Calculated properties

PtSeO4 (space group I-4) by PBEsol (remark: doubtful) → direction-averaged hole mass m_h (harmonic mean) 2.660 mₑ
RbTlS2 (space group P-6m2) by HSE06 → computed lowest direct bandgap 2.501 eV
Al6P2AsSb3 (space group P3m1) by r²SCAN+D3(BJ) → computed energy band gap 0.7 eV
SrSnSeO6 (space group P312) by LDA → CBM effective mass 0.45 mₑ
Pb4Se2STe (space group Cm), [001] axis strained uniaxially by +2% by r²SCAN+SOC → computed energy band gap 0.3 eV
LaAgOSe (space group P4/nmm) by PBEsol+D3 (remark: without LO-TO splitting) → highest optical phonon frequency at Γ 448 1/cm
Co4CuAgAl2 (space group Cmmm), +4.5% biaxial strain parallel to (001) by PBEsol → V/N 13 Å^3/atom
1T-NbTe2 (space group P-3m1), [11-20] axis strained uniaxially by +2.25% by vdW-DF2 → V/N 32 Å^3/atom [measured: unstrained NbTe2 (C2/m): volume = 26.20 Å³/atom (diffraction)]